B$_2$NP in Cm, #8, +1.5% uniaxial strain along [010] by GFN1-xTB (tight binding) -> volume 9.9 Å³/atom
ScInN2 in P4/mmm, at 3 GPa by PBEsol -> volume 11.8 Å³/atom
MoSiAs in P4/nmm, #129 by PBE -> volume 15.6 Å³/atom
hexagonal La2O2S in P-3m1, at 16 GPa by PBEsol+D3 -> volume 17.0 Å³/atom [expt.: La2O2S (P-3m1) at ambient pressure: volume = 19.70 Å³/atom (diffraction)]
wurtzite BN, +2% biaxial strain in the (10-10) plane by non-SCC DFTB (tight binding) -> volume 6.6 Å³/atom [expt.: unstrained BN (F-43m): volume = 5.91 Å³/atom (diffraction)]
CuIr in P4/mmm, #123 by PET-OMAD-S (machine-learned potential) -> volume 12.9 Å³/atom
Na5Li3Te4 in P-43m by LDA -> volume 27.1 Å³/atom
wurtzite InN in P63mc, at 6 GPa by GFN1-xTB (tight binding) -> volume 16.3 Å³/atom [expt.: InN (P63mc) at ambient pressure: volume = 15.39 Å³/atom (diffraction)]
ZrC$_2$ in P6/mmm, #191 by LDA -> volume 9.1 Å³/atom
NiSi3P4 in I-42m, -1.5% biaxial strain in the (001) plane by PBEsol -> volume 17.0 Å³/atom [expt.: unstrained NiSi3P4 (I-42m): volume = 17.22 Å³/atom (diffraction)]
zinc-blende ZnSe in F-43m by PET-OMat-S+D3(BJ) (machine-learned potential) -> volume 22.7 Å³/atom [expt.: volume = 22.55 Å³/atom (diffraction)]
cassiterite (SnO$_2$), at 1.5 GPa by PBEsol -> volume 12.1 Å³/atom [expt.: SnO2 (P42/mnm) at ambient pressure: volume = 11.97 Å³/atom (diffraction)]
WTaN$_2$ in P3m1, #156 by PET-OMat-S (machine-learned potential) -> volume 12.6 Å³/atom
rhombohedral Sb in R-3m, #166, at 1 GPa by PBEsol -> volume 29.2 Å³/atom [expt.: Sb (R-3m) at ambient pressure: volume = 30.14 Å³/atom (diffraction)]
Hf$_3$VN$_4$ in Pm-3m, #221 by PET-OMat-S (machine-learned potential) (remark: not the ground state) -> volume 11.2 Å³/atom
NiSi$_2$ in Fm-3m, #225 by LDA -> volume 12.8 Å³/atom [expt.: volume = 13.17 Å³/atom (diffraction)]
ordered CdSe$_{0.25}$S$_{0.75}$ in Cm, #8 by PBE -> volume 27.2 Å³/atom
LiRuGa$_2$ in Fm-3m, #225 by PBEsol -> volume 13.4 Å³/atom [expt.: volume = 14.03 Å³/atom (diffraction)]
InAl2N3 in P3m1 by LDA -> volume 11.8 Å³/atom
ordered Sc$_{0.5}$Al$_{0.5}$N in R3m, #160 by PBE -> volume 12.6 Å³/atom
ZrTiW2N4 in I-4m2 by r²SCAN -> volume 10.4 Å³/atom
Au$_5$Sn in R32, #155 by optB86b-vdW -> volume 18.4 Å³/atom [expt.: volume = 17.88 Å³/atom (diffraction)]
ordered W$_{0.5}$Mo$_{0.5}$C in P-6m2, #187 by SevenNet-0 (machine-learned potential) -> volume 10.5 Å³/atom
LiAgCl$_2$ in P4/mmm, #123 by PBEsol -> volume 19.0 Å³/atom
LiC in Immm by r²SCAN -> volume 11.6 Å³/atom [expt.: volume = 11.99 Å³/atom (diffraction)]
TaWGe$_4$ in P4/mmm, #123 by MACE-MPA-0 (machine-learned potential) -> volume 16.0 Å³/atom
La1 Rb1 S2 in R-3m, No. 166 by LAK -> volume 31.4 Å³/atom [expt.: volume = 30.54 Å³/atom (293 K, diffraction)]
HfTiN in Pmn2$_1$, #31 by r²SCAN -> volume 13.8 Å³/atom
anatase-type ZrO$_2$ by PBE -> volume 14.5 Å³/atom [expt.: ZrO2 (P21/c): volume = 11.72 Å³/atom (diffraction)]
NaI in Fm-3m by PBEsol -> volume 32.9 Å³/atom [expt.: volume = 33.90 Å³/atom (diffraction)]
zincblende BP by PBEsol -> volume 11.6 Å³/atom [expt.: volume = 11.68 Å³/atom (diffraction)]
RuIrAgCu in P3m1 by r²SCAN -> volume 14.2 Å³/atom